DFT results

GeS2 in P42/nmc
functional: r2SCAN+rVV10
average volume per atom: 22.8 Å³/atom
observed: GeS2 (I-42d): volume 22.88 Å³/atom (diffraction)